Calculated properties

According to r2SCAN meta-GGA, a neutral Ga-on-Al antisite (next to 4 Al and 8 Cu) in Cu7GaAl4 [P-1] (24-atom cell) has a mean radial shift ⟨Δr⟩ of the defect's first neighbours (negative if inward) of 0.005 Å and a largest atomic shift in the host crystal of 0.021 Å.

According to DFT (PBEsol), neutral antisite Mo on the Zn sublattice (Mo_{Zn}) in MoRh2Zn [P4/mmm] (32-atom cell) has a mean radial shift ⟨Δr⟩ of the defect's first neighbours (negative if inward) of -0.009 Å and a largest atomic shift in the host crystal of 0.041 Å.

At the SCAN+rVV10 level, neutral H in an interstitial position (H_{i}) in divanadium pentoxide [Fdd2] (28-atom cell) shows a M_tot per cell of 1 μ_B and a largest local spin magnetic moment μ_spin of 0.776 μ_B.

At the BEEF-vdW level, Nb9Mo7 [Pm-3m] shows a density of states within about 0.4 eV of the Fermi energy of 0.788 states/eV per atom.

According to r2SCAN meta-GGA, a (001)-oriented surface of chromium antimony trisulfide [Pnma] (6.3 Å film) has a calculated VBM–CBM gap of 1.3 eV. As measured, bulk CrSbS3 (Pnma) has a band gap of 0.9 eV (resistivity against temperature).

According to DFT-LDA, the (001) surface of ZrCoGe [P4/nmm] (12.8 Å film) has a density of states within about 0.2 eV of the Fermi energy of 0.828 states/eV per atom.

At the DFT-LDA level, Mn on the Co site (Mn_{Co}) (site 1 of 2) in Co4NiSi10 [I4/mmm] (25% Mn) shows a density of states within about 0.4 eV of the Fermi energy of 0.420 states/eV per atom, a spin polarization near the Fermi level of -19.94 %, a M_tot per cell of 1.646 μ_B and a largest local spin magnetic moment μ_spin of 1.499 μ_B.

At the HISS level, a (11-20)-oriented surface of CsInVCl6 [P312] (13.0 Å film) (remark: not the ground state) shows a valence band maximum below the vacuum level of 6.7 eV.

According to DD-PBE0, P on the Al site (P_{Al}) in β-dialuminium titanium pentaoxide (1 in 12) (remark: doubtful) has a calculated largest gap near E_F of 3.413 eV.

At the r2SCAN meta-GGA level, the (100) surface of AuCu2SiS4 [I-42m] (10.7 Å film) shows an E_vac − E_F of 6.2 eV.

At the DFT (PBEsol) level, Cd on the Ir site (Cd_{Ir}) in NaBaIrH6 [F-43m] (1 in 4) shows a M_tot per cell of 0.999 μ_B and a largest local spin magnetic moment μ_spin of 0.077 μ_B.

At the r2SCAN meta-GGA level, a (100)-oriented surface of Ta2NbGe2 [P4/mbm] (10.2 Å film) shows an E_vac − E_F of 4.5 eV.